First-principles data

1. rhombohedral TlCsO₂ in R3̄m, rhombohedral: HSE06 calculated Eg^dir 2.28 eV
2. ThCr2Si2-type Ru₂BaAs₂ in I4/mmm, tetragonal: PBEsol ωln 13.7 meV, λep⟨(ħω)²⟩ 70 meV²
3. trigonal Ta₂LiS₄ in P3̄m1, trigonal: r²SCAN magnetic moment 0.0 μ_B/atom
4. hexagonal NiBa₇Ge in P6̄m2, hexagonal: r²SCAN density ρ 3.86 g/cm^3, E_coh 2.70 eV/atom, DOS at EF 0.707 per eV per atom
5. cubic TlCsO in F4̄3m, cubic: r²SCAN+rVV10 magnetic moment 0.0 μ_B/atom
6. AlB2 in P6/mmm: r²SCAN, harmonic min. optical phonon freq. at Γ (DFT-r2SCAN, neg. if imag.) 300 cm-1, max. phonon frequency at q = 0 (r2SCAN, without NAC) 993 cm-1, lowest cell-doubling phonon frequency (r2SCAN, negative if imaginary) 172 cm-1, r2SCAN imaginary soft-mode frequency (most negative value, 0 if none) 0 cm-1, highest r2SCAN phonon frequency 1017 cm-1, avg. phonon freq. (DFT, r2SCAN) 508 cm-1 [experimental value: highest zone-centre phonon = 980 cm⁻¹ (hexagonal AlB2-type, Raman scattering)]
7. tetragonal InCs₂BrF₄ in P4/mmm, tetragonal: r²SCAN+rVV10 density ρ 4.73 g/cm^3, E_coh 3.89 eV/atom
8. orthorhombic Cs₂BrClF₈ in Immm, orthorhombic: HSE06 calculated Eg^dir 5.21 eV
9. triclinic Sn₂Hg₅F₁₂ in P1̄, triclinic: r²SCAN+rVV10 density ρ 7.72 g/cm^3, formation energy with respect to competing phases 10 meV atom⁻¹, E_coh 3.16 eV/atom
10. monoclinic TiDy₄S₆ in C2/m, monoclinic: r²SCAN lowest plasma energy ħω_p over all polarisations 2.82 eV, fraction of incident solar radiation absorbed by a flat surface 59 %, daylight transmittance at a film thickness of 200 nm 1 %, principal plasma energy ratio ħω_p,mid/ħω_p,max 0.87
11. orthorhombic CoNi₂O₄ in Cmmm, orthorhombic: r²SCAN maximum atomic magnetic moment μ_max 1.37 μB, Js 0.07 T, magnitude of the spin polarisation of the Fermi-level density of states 53 %, lowest energy among non-FM spin configurations, referenced to FM -8 meV per magnetic atom
12. VReRhGa in F-43m: r²SCAN magnetic moment 0.0 μ_B/atom
13. tetragonal Ni₃LaBaAs₃O in P4/nmm, tetragonal: r²SCAN ΔEf -1.3 eV/atom
14. rhombohedral Ti₂B₂N in R3̄m, rhombohedral: r²SCAN maximum zone-center phonon frequency without the nonanalytic correction 931 cm-1, lowest optical phonon frequency 153 cm-1, r.m.s. frequency √⟨ω²⟩ of the vibrational modes 512 cm-1
15. trigonal Pt₆BaB₄ in P3̄m1, trigonal: r²SCAN, for the best-conducting or the mean polarisation energy ħω_pl of the lowest plasma resonance (highest-conductivity or mean polarisation) 14.91 eV
16. monoclinic PtAg₂O₃ in C2/m, monoclinic: HSE06 ΔEf -0.2 eV/atom
17. LiSrAuSnP in P4/nmm: r²SCAN line resistivity at 8 nm linewidth and 300 K (square cross-section, r2SCAN) 35.9 μΩ-cm
18. Pd3Sc2Te3 in Imm2: HSE06 calculated bandgap 0.8 eV
19. monoclinic sodium antimony disulfide in C2/c, monoclinic: r²SCAN+rVV10 magnetic moment 0.0 μ_B/atom
20. tetragonal RhK₃As in P4/nmm, tetragonal: r²SCAN fraction of incident solar radiation absorbed by a flat surface 46 %, localized surface plasmon resonance quality factor −ε1/ε2 at 633 nm 0.11, reflectance at 633 nm 31 %, daylight transmittance at a film thickness of 10 nm 70 %, polarised reflectance contrast ΔR at 633 nm 28 points, imaginary part of the interband dielectric function averaged over 800–2500 nm 8.5
21. trigonal Al₁₉Y₂₀B₁₈ in P3̄m1, trigonal: r²SCAN magnetic moment 0.0 μ_B/atom
22. FeOCl-type titanium nitride bromide: HSE06+D3 magnetic moment 0.0 μ_B/atom
23. KLiPdAs2 in Cmcm: r²SCAN, of the electrons alone, at long wavelengths optical birefringence 1.365, RI 3.725
24. CuSbSe2 in P3m1: r²SCAN, averaged at 300 K average hole effective mass 0.44 mₑ
25. monoclinic MoO₃·H₂O in Cc, monoclinic: r²SCAN+D4 density ρ 3.72 g/cm^3 [experimental value: H2MoO4 (phase not stated): density = 3.112 g/cm³]
26. trigonal Mg₂AsI in P3m1, trigonal: r²SCAN+rVV10 ΔEf -0.9 eV/atom
27. cubic AlAuLi₂ in F4̄3m, cubic: r²SCAN magnetic moment 0.0 μ_B/atom
28. orthorhombic SnICl in Pnma, orthorhombic: r²SCAN+rVV10 with independent particles and HSE06's gap, where absorption reaches 1 per μm threshold energy hν for an absorption coefficient of 1 per micron 3.18 eV
29. tetragonal Ir₈RhNi in P4/m, tetragonal: r²SCAN ΔEf 0.0 eV/atom
30. rock-salt sodium iodide: r²SCAN ΔEf -1.5 eV/atom [experimental value: formation enthalpy = -288 kJ/mol (298 K)]
31. VO in Pmmn: a learned potential, quasi-harmonic to first order, on a structure that the potential relaxed and DFT didn't axial thermal expansivity (1/c)(dc/dT) at 300 K from an ML potential 3.4 ×10⁻⁶ K⁻¹
32. YNiC in I41md: r²SCAN density ρ 6.62 g/cm^3, formation energy with respect to competing phases 254 meV atom⁻¹, E_coh 5.68 eV/atom, DOS at EF 0.63 per eV per atom